* Cs2CaNiF6 [Fm-3m]: DFT-r2SCAN (remark: the magnetic order is undecided) largest atomic moment 1.74 μB, magnetisation 0.00 T, lead of parallel spins over the best other order 0.0 meV per magnetic atom
* C1 Ga1 Mn2 Th1 [No. 63]: DFT-r2SCAN largest atomic moment 2.90 μB, magnetisation 0.00 T, size of the spin polarisation at Fermi level 0.0 %, lead of parallel spins over the best other order -185 meV per magnetic atom
* Ag1 C1 Mn3 [No. 221]: DFT-r2SCAN largest atomic moment 3.43 μB, magnetisation 0.00 T, size of the spin polarisation at Fermi level 0.0 %, lead of parallel spins over the best other order -32.4 meV per magnetic atom
* Mo13 P9 U1 [No. 187]: DFT-r2SCAN (remark: the magnetic order is undecided) largest atomic moment 1.92 μB, magnetisation 0.07 T, size of the spin polarisation at Fermi level 11 %
* As4 Co1 Cr4 [No. 87]: DFT-PBEsol (remark: the magnetic order is undecided) largest atomic moment 0.33 μB, magnetisation 0.07 T, size of the spin polarisation at Fermi level 31 %, lead of parallel spins over the best other order 1 meV per magnetic atom
* Co2 K1 Se2 [No. 62]: r2SCAN+rVV10 largest atomic moment 2.12 μB, magnetisation 0.03 T, size of the spin polarisation at Fermi level 2 %, lead of parallel spins over the best other order -37 meV per magnetic atom [expt.: Co2 K1 Se2 (I4/mmm): ordered moment 0.72 μB (single crystal, for Co, SQUID-VSM magnetisation)]
* Cr1 O4 V1 [No. 109]: DFT-PBE largest atomic moment 2.04 μB, magnetisation 0.59 T, size of the spin polarisation at Fermi level 99 %, lead of parallel spins over the best other order 18 meV per magnetic atom [expt.: Cr1 O4 V1 (Cmcm): ordered moment 2.1 μB (powder, for Cr, 4.2 K, low-resolution neutron diffraction)]
* Bi1 Cu2 F7 [No. 15]: DFT-r2SCAN largest atomic moment 0.76 μB, magnetisation 0.00 T, lead of parallel spins over the best other order -13.7 meV per magnetic atom
* Ba2 Hg1 [No. 123]: DFT-r2SCAN largest atomic moment 0.09 μB, magnetisation 0.01 T, size of the spin polarisation at Fermi level 16 %, lead of parallel spins over the best other order 29 meV per magnetic atom
* Ca1 Ni1 O3 [No. 62]: r2SCAN+U largest atomic moment 0.81 μB, magnetisation 0.00 T, size of the spin polarisation at Fermi level 100 %, lead of parallel spins over the best other order 38 meV per magnetic atom
* penroseite (NiSe₂): r2SCAN+rVV10 largest atomic moment 1.19 μB, magnetisation 0.00 T, size of the spin polarisation at Fermi level 0.0 %
* Cl1 Fe1 H1 O1 [No. 82]: DFT-r2SCAN largest atomic moment 3.39 μB, magnetisation 0.00 T, lead of parallel spins over the best other order -3 meV per magnetic atom
* Cl6 Cs1 Li1 V2 [No. 187]: r2SCAN+rVV10 largest atomic moment 2.35 μB, magnetisation 0.00 T, lead of parallel spins over the best other order -165 meV per magnetic atom
* Ba3 Hf1 Nb2 O9 [No. 164]: DFT-r2SCAN (remark: the magnetic order is undecided) largest atomic moment 0.25 μB, magnetisation 0.00 T, size of the spin polarisation at Fermi level 0.0 %, lead of parallel spins over the best other order -3 meV per magnetic atom
* Eu2TaO2N2 [I4/mmm]: r2SCAN+rVV10 largest atomic moment 6.33 μB, magnetisation 1.53 T, size of the spin polarisation at Fermi level 100 %, lead of parallel spins over the best other order 6 meV per magnetic atom
* EuPt2In [Cmcm]: DFT-PBE largest atomic moment 6.61 μB, magnetisation 0.00 T, size of the spin polarisation at Fermi level 0.0 %, lead of parallel spins over the best other order -3 meV per magnetic atom
* Cr1 K1 Te2 [No. 164]: DFT-PBE largest atomic moment 3.09 μB, magnetisation 0.00 T, lead of parallel spins over the best other order 0.0 meV per magnetic atom
* Cr1 F6 Ni1 [No. 201]: r2SCAN+U (remark: the magnetic order is undecided) largest atomic moment 1.77 μB, magnetisation 0.00 T, lead of parallel spins over the best other order -4 meV per magnetic atom
* KNiP3O9 [R3]: r2SCAN+U (remark: the magnetic order is undecided) largest atomic moment 1.75 μB, magnetisation 0.11 T, lead of parallel spins over the best other order 0.0 meV per magnetic atom
* Be2 Gd1 Ge2 K1 [No. 164]: DFT-r2SCAN largest atomic moment 7.08 μB, magnetisation 0.64 T, size of the spin polarisation at Fermi level 56 %, lead of parallel spins over the best other order 0.0 meV per magnetic atom
* VMnB2 [P21/m]: DFT-r2SCAN largest atomic moment 2.31 μB, magnetisation 0.00 T, size of the spin polarisation at Fermi level 0.0 %, lead of parallel spins over the best other order -18 meV per magnetic atom
* Ca3 Mn2 Na5 Se10 [No. 12]: DFT-r2SCAN (remark: the magnetic order is undecided) largest atomic moment 3.44 μB, magnetisation 0.13 T, size of the spin polarisation at Fermi level 42 %, lead of parallel spins over the best other order 3 meV per magnetic atom
* Cd1 Ni3 O6 [No. 146]: DFT-PBE largest atomic moment 1.17 μB, magnetisation 0.00 T, lead of parallel spins over the best other order -12 meV per magnetic atom
* Li7Co3O8(O2) [C2/m]: r2SCAN+U largest atomic moment 0.96 μB, magnetisation 0.00 T, lead of parallel spins over the best other order -5 meV per magnetic atom
* Ge1 Mn1 O3 Th2 [No. 129]: DFT-r2SCAN largest atomic moment 3.72 μB, magnetisation 0.00 T, size of the spin polarisation at Fermi level 0.0 %, lead of parallel spins over the best other order -294.1 meV per magnetic atom
* Ag1 Mn3 Ni1 O8 [No. 166]: r2SCAN+U largest atomic moment 2.70 μB, magnetisation 0.73 T, size of the spin polarisation at Fermi level 100 %, lead of parallel spins over the best other order 7 meV per magnetic atom
* F1 O9 P2 Re2 [No. 5]: DFT-r2SCAN largest atomic moment 1.07 μB, magnetisation 0.00 T, lead of parallel spins over the best other order -15.6 meV per magnetic atom
* Cs2PbCuCl6 [Fm-3m]: r2SCAN+rVV10 largest atomic moment 0.36 μB, magnetisation 0.00 T, size of the spin polarisation at Fermi level 0.0 %, lead of parallel spins over the best other order -16 meV per magnetic atom
* Si1 U1 [No. 63]: DFT-r2SCAN largest atomic moment 0.94 μB, magnetisation 0.00 T, size of the spin polarisation at Fermi level 0.0 %, lead of parallel spins over the best other order -28 meV per magnetic atom
* Gd1 Mg3 [No. 225]: DFT-PBE largest atomic moment 7.13 μB, magnetisation 0.00 T, size of the spin polarisation at Fermi level 0.0 %, lead of parallel spins over the best other order -30 meV per magnetic atom
* Cl1 Fe1 H2 O2 [No. 113]: DFT-r2SCAN largest atomic moment 3.73 μB, magnetisation 0.00 T, lead of parallel spins over the best other order -200.4 meV per magnetic atom
* Ba2 Mn1 O6 Po1 [No. 225]: r2SCAN+U largest atomic moment 2.85 μB, magnetisation 0.00 T, lead of parallel spins over the best other order -30 meV per magnetic atom